Computed values

We ran DFT-PBEsol on Ge₂Mg₂S₃Te [Cm] and found that its strong-absorption onset (α = 10 μm⁻¹) is 1.604 eV, its reflectance R at λ = 589 nm is 51.63 %, its 589 nm refractive index is 4.854, its extinction coefficient at 589 nm is 2.424, its 193 nm refractive index is 1.647 and its extinction coefficient at 193 nm is 2.118. We ran DFT (LDA) on the (010) facet of AlGaNSb [Cc] (11.2-Å-thick slab) (remark: doubtful: it includes the strain energy of another functional's geometry) and found that its γ_surf is 0.75 J/m2. We ran DFT-HSE06 on the point defect Pd_Sb (q = 0) (site 3 of 3) in Pt₃PdSr₂Sb₄ [P4̄m2] (30-atom supercell, referenced to the pure elements) (remark: doubtful: it includes the strain energy of another functional's geometry) and found that its ΔE_f is 1.64 eV. We ran DFT-HSE06 on a (101̄0) surface slab of RhAgRb₂Cl₆ (about 12 Å thick, orientation given in the ordered crystal's axes, with potassium in place of the outermost rubidium) and found that its electron affinity (EA) is 3.16 eV. When the point defect Hf_Ta in Pd₆VTa [P4/mmm] (sublattice concentration 1/4) is calculated with DFT-HSE06, the substitution energy E_sub is -1.87 eV. When a neutral Na vacancy in K2NaFeF6 [Fm-3m] (40-atom cell, from the pure elements) is calculated with optPBE-vdW, the ΔE_f is 4.92 eV. We ran PET-OMat-S (machine-learned potential) on In₅Ti₂Zr [I4/mmm] and found that its bulk elastic modulus is 80 GPa. When the point defect V_Al (q = 0) (site 3 of 6) in Al₆GaP₆As [R3m] (42-atom supercell, referenced to the pure elements) is calculated with SevenNet-l3i5 (machine-learned potential), the ΔE_f is 3.89 eV. We ran DFT-PBEsol on PbAlZn₄Y₄ [P4/m] and found that its ΔE_f is -0.44 eV per atom. We ran r2SCAN+D4 on Ba4BO7 [P1] (close pair) and found that its pair association energy (negative favors association) is 4.883 eV. We ran DFT-HSE06 on the point defect Sb_Se in In₂CuAgSe₄ [I4̄2m] (sublattice concentration 1/16) and found that its substitution energy E_sub is 1.74 eV. When the (100) surface of HgZn4S4Se [Imm2] (5.8 Å film) is calculated with DFT-r2SCAN, the average distance from each atom to its closest neighbor is 2.329 Å, the film thickness t from the outermost nuclear positions is 4.421 Å and the minimum interatomic distance is 2.273 Å. We ran r2SCAN+rVV10 on a nanosheet of Pt₂Se₃Te [P2/m] (1 ML) and found that its calculated band gap E_g is 0.66 eV. We ran SOGGA11 on Co₃Nb₄ [P6/mmm] and found that its atomic volume is 14.7 A^3/atom. We ran DFT-r2SCAN on the point defect Cu_Pd in Co₃PdSiGe₃ [Cm] (sublattice concentration 1/4) and found that its near-Fermi-level density of states (DOS, window half-width ≈ 0.4 eV) is 0.501 states/eV per atom. We ran MACE-MPA-0 (machine-learned potential) on Ru₄Mn₂Mo₅Ta [I4mm] and found that its atomic volume is 14.5 A^3/atom. We ran DFT-HSE06 on Sr3WO6 [P21/c] and found that its lattice constant a is 5.814 Å, its b-axis lattice constant is 6.060 Å, its length of lattice vector c is 10.17 Å and its conventional unit cell angle β is 124.8 °. We ran MACE-MPA-0 (machine-learned potential) on the point defect V_Ge (q = 0) (site 3 of 6) in Ge₃Si [P1̄] (Si-rich case, periodic cell with 32 atoms) and found that its ΔE_f is 1.80 eV. We ran DFT-r2SCAN on the point defect Nb_Ta in RuTaSr₂O₆ [Fm3̄m] (sublattice concentration 1/4) and found that its near-Fermi-level density of states (DOS, window half-width ≈ 0.4 eV) is 0.281 states/eV per atom, its spin polarization ratio near the Fermi energy is -81.45 %, its total magnetization of the cell is 4 μB and its maximum local spin moment is 0.809 μB. We ran r2SCAN+D3(BJ) on the (100) facet of PtMg₂SrSi [I4mm] (11.0-Å-thick slab) and found that its vacuum work function is 3.68 eV. When Zr₂HfScN [P2/m] is calculated with DFT-r2SCAN, the near-Fermi-level density of states (DOS, window half-width ≈ 0.4 eV) is 0.846 states/eV per atom. When Cu₅AuPt₂ [I4/mmm] is calculated with DFT (LDA), the near-Fermi-level density of states (DOS, window half-width ≈ 0.4 eV) is 0.416 states/eV per atom. When F substituting for O in LaRu4Cu3O12 [Im-3] (1 in 24) is calculated with DFT-PBEsol, the substitution energy E_sub is -0.12 eV. We ran DFT-PBEsol on Ga₈Ge [C2] and found that its lattice constant a is 8.413 Å, its b-axis lattice constant is 15.69 Å and its length of lattice vector c is 8.474 Å. Experimentally, undoped CdAg2GeS4 (Pna21) has a band gap of 2.32 eV (UV/vis/NIR diffuse reflectance). When the point defect V_Ag (q = 0) in CdAg₂GeS₄ [I4̄2m] (cell size N_atoms = 32) is calculated with DFT-r2SCAN, the calculated widest band gap in the vicinity of the Fermi level is 1.196 eV and the calculated gap between the highest occupied and lowest unoccupied levels is 0.000 eV. When Sn₃CaSe₄ [Cmmm] is calculated with DFT-r2SCAN, the lattice constant a is 8.534 Å, the b-axis lattice constant is 12.04 Å and the length of lattice vector c is 4.251 Å. We ran DFT-HSE06 on the (110) facet of AlW [Fd3̄m] (8.8-Å-thick slab) and found that its vacuum work function is 4.82 eV. When Fe substituting for Cr in CrRh3 [Pm-3m] (1 in 8) is calculated with DFT-PBEsol, the near-Fermi-level density of states (DOS, window half-width ≈ 0.4 eV) is 0.987 states/eV per atom, the spin polarization ratio near the Fermi energy is 29.37 %, the total magnetization of the cell is 11.21 μB and the maximum local spin moment is 2.923 μB. We ran DFT-HSE06 on Ge₂Mg₂SeS₂Te [Cm] and found that its ΔE_f is -0.69 eV per atom. We ran DFT-PBEsol on the point defect Bi_S (site 1 of 3) in a sheet of SnZrTeS₃ (sublattice concentration 1/18) and found that its calculated gap between the highest occupied and lowest unoccupied levels is 0.000 eV. When Sb substituting for Ru in B2 VRu [Pm-3m] (1 in 16) is calculated with DFT-PBEsol, the near-Fermi-level density of states (DOS, window half-width ≈ 0.4 eV) is 1.387 states/eV per atom. We ran AM05 on a neutral Rh interstitial in SrRh6SiAs3 [P-6m2] (33-atom cell) and found that its near-Fermi-level density of states (DOS, window half-width ≈ 0.4 eV) is 0.436 states/eV per atom.